When Cd3HgZn2Te6 (P3m1) is calculated with r2SCANh, the calculated widest gap near the Fermi level is 1.261 eV and the calculated gap between filled and empty levels is 1.261 eV.
We ran HSE06 on a silicon substitutional on indium in tetragonal AgInS2 (1 out of 8) and found that its calculated widest gap near the Fermi level is 1.512 eV and its calculated gap between filled and empty levels is 0.000 eV. When undoped AgInS2 (chalcopyrite, I-42d) is measured, the band gap is 1.9 eV.
When a chlorine substitutional on selenium (site 2 of 3) in ordered HfSe1.5Te0.5 (Pm) (1 out of 12) is calculated with HSE06+D3(BJ), the calculated widest gap near the Fermi level is 0.510 eV and the calculated gap between filled and empty levels is 0.000 eV.
When a magnesium substitutional on lithium in LiMnO4 (Cmcm) (1 out of 8) is calculated with mTASK, the calculated widest gap near the Fermi level is 2.125 eV and the calculated gap between filled and empty levels is 0.000 eV.
When Bi2MnS4 (P-1) is calculated with HSE06 (remark: not the ground state), the calculated widest gap near the Fermi level is 2.000 eV, the calculated gap between filled and empty levels is 2.000 eV and the largest spin moment on one atom is 4.581 μB.
We ran HSE06 on c-Hf3N4 and found that its calculated widest gap near the Fermi level is 1.947 eV and its calculated gap between filled and empty levels is 1.947 eV. Experiment gives it a band gap of 1.8 eV (at an unstated temperature, by x-ray absorption and emission).
We ran HSE06 on a neutral S-on-Sn antisite in Pb3SnS4 (P-1) (32-atom cell) and found that its calculated widest gap near the Fermi level is 1.103 eV and its calculated gap between filled and empty levels is 1.103 eV.
We ran DD-r2SCANH on a neutral Pb-on-Te antisite (next to 3 K, 1 Pb and 2 Zr) in K2PbZrTe4 (P2/m) (32-atom cell) and found that its calculated widest gap near the Fermi level is 0.993 eV and its calculated gap between filled and empty levels is 0.993 eV.
We ran r2SCAN on a neutral As vacancy (site 4 of 5) in InGa6P2As5 (Cm) (42-atom cell) and found that its calculated widest gap near the Fermi level is 0.528 eV and its calculated gap between filled and empty levels is 0.000 eV.
We ran r2SCAN+D3(BJ) on a neutral vacant germanium site in GeMoO5Sr (C2/c) (32 atoms/cell) (remark: doubtful: the moment doesn't fit the electron count, so bands are partly filled on this k-mesh) and found that its calculated widest gap near the Fermi level is 2.274 eV and its calculated gap between filled and empty levels is 0.000 eV.
We ran RS-DDH on CsF3Sr (Pm-3m) and found that its calculated widest gap near the Fermi level is 11.00 eV and its calculated gap between filled and empty levels is 11.00 eV.
We ran HSE06 on a neutral vacant sulfur site (next to 2 Ti and 1 Zr) in a sheet of S6TiZr2 (27 atoms/cell) (remark: doubtful: a hybrid seldom loses a moment, so this one has probably kept a false state from its start) and found that its calculated widest gap near the Fermi level is 0.863 eV, its net spin moment of the cell is 0.000 μB and its largest spin moment on one atom is 0.590 μB.
We ran SCAN on Al2Se3 (I41md) and found that its calculated widest gap near the Fermi level is 3.064 eV and its calculated gap between filled and empty levels is 3.064 eV. Experimentally, Al2Se3 (α) has a band gap of 3.1 eV.
When a hafnium substitutional on copper in stannite Cu2Se4SnZn (1 out of 8) is calculated with HSE06, the calculated widest gap near the Fermi level is 0.233 eV and the calculated gap between filled and empty levels is 0.000 eV. When undoped Cu2Se4SnZn (kesterite) is measured, the band gap is 1.0 eV (direct).
We ran N12 on a neutral iodine self-interstitial in Cl2CsCu2I (P21/m) (24 atoms/cell) and found that its calculated widest gap near the Fermi level is 1.575 eV and its calculated gap between filled and empty levels is 0.030 eV.
We ran HSE06 on an indium substitutional on mercury (site 2 of 2) in CdHgSe3Zn (P1) (1 out of 4) and found that its calculated widest gap near the Fermi level is 0.831 eV and its calculated gap between filled and empty levels is 0.000 eV.
When a neutral vacant oxygen site (site 2 of 2) in CdO (Pmmn) (24 atoms/cell) is calculated with HSE06, the calculated widest gap near the Fermi level is 0.668 eV and the calculated gap between filled and empty levels is 0.668 eV. In experiments on undoped CdO (Fm-3m), the optical gap is 2.2 eV.
When a gold substitutional on mercury (site 1 of 2) in AgBrHgS (Pmma) (doped with 12.5% gold) is calculated with HSE06 (remark: doubtful: it relaxed to a cell whose proportions differ from the given one's by over 8%), the calculated widest gap near the Fermi level is 2.160 eV and the calculated gap between filled and empty levels is 0.000 eV.
We ran DSH on MgO4Se (Pnma) and found that its calculated widest gap near the Fermi level is 8.409 eV and its calculated gap between filled and empty levels is 8.409 eV.
We ran HSE06 on a neutral vacant oxygen site (site 2 of 4) in CaO8SrU2 (P2/m) (24 atoms/cell) and found that its calculated widest gap near the Fermi level is 1.518 eV, its calculated gap between filled and empty levels is 0.313 eV, its net spin moment of the cell is 2 μB and its largest spin moment on one atom is 0.799 μB.
We ran PBEsol on a neutral O interstitial in RbTlO (C2/m) (36-atom cell) and found that its calculated widest gap near the Fermi level is 1.312 eV and its calculated gap between filled and empty levels is 1.312 eV.
When a cadmium substitutional on mercury in Ag2HgI4 (I-42m) (1 out of 8) is calculated with HSE06, the calculated widest gap near the Fermi level is 2.400 eV and the calculated gap between filled and empty levels is 2.400 eV. In experiments on Ag2HgI4 (I-4), the band gap is 2.45 eV (nanostructure, diffuse reflectance).
When an indium substitutional on germanium in As3Ge2Mg2P (C2) (1 out of 8) is calculated with r2SCAN, the calculated widest gap near the Fermi level is 1.367 eV and the calculated gap between filled and empty levels is 0.000 eV.
We ran WC on Al substituting for Zn in ZnIn3AsTe4 (P1) (1 in 4) and found that its calculated widest gap near the Fermi level is 0.596 eV and its calculated gap between filled and empty levels is 0.000 eV.
We ran HSE06 on a neutral Te vacancy (site 3 of 3) in BeHg6Te7 (R3) (28-atom cell) and found that its calculated widest gap near the Fermi level is 1.118 eV and its calculated gap between filled and empty levels is 1.118 eV.
When ordered WS1.5Se0.5 (Imm2) is calculated with HSE06+D3(BJ), the calculated widest gap near the Fermi level is 1.351 eV and the calculated gap between filled and empty levels is 1.351 eV.
We ran HSE06 on ordered Cd0.5Hg0.5Te (P3121) and found that its calculated widest gap near the Fermi level is 1.450 eV and its calculated gap between filled and empty levels is 1.450 eV.
When a niobium substitutional on silicon in O2Si (P6322) (1 out of 12) is calculated with HSE06 (remark: doubtful: the cell's symmetry or starting geometry may have kept it from a lower structure), the calculated widest gap near the Fermi level is 4.279 eV and the calculated gap between filled and empty levels is 1.861 eV. Experimentally, undoped O2Si (quartz, P3121) has a band gap of 9.0 eV (approximate).
We ran HSE06 on a sulfur substitutional on oxygen (next to 1 Hf and 2 Sn) in GeHfO8Sn2 (P-4m2) (1 out of 16) and found that its calculated widest gap near the Fermi level is 2.704 eV and its calculated gap between filled and empty levels is 2.704 eV.
We ran r2SCAN on S substituting for O (next to 2 Cr, 1 Sc and 1 Zn) in ScZnCrO4 (Imma) (1 in 16) and found that its calculated widest gap near the Fermi level is 2.281 eV and its calculated gap between filled and empty levels is 2.281 eV.
When a manganese substitutional on tin in stannite CdCu2Se4Sn (1 out of 4) is calculated with HSE06 (remark: doubtful: the moment doesn't fit the electron count, so bands are partly filled on this k-mesh), the calculated widest gap near the Fermi level is 0.447 eV, the calculated gap between filled and empty levels is 0.000 eV, the net spin moment of the cell is 3.739 μB and the largest spin moment on one atom is 4.281 μB. Experiment gives undoped CdCu2Se4Sn (I-42m) a band gap of 0.96 eV.
We ran N12-SX on stannite CdCu2S4Sn (remark: doubtful) and found that its calculated widest gap near the Fermi level is 1.112 eV. As measured, CdCu2S4Sn (I-42m) has a band gap of 1.29 eV (stannite, direct).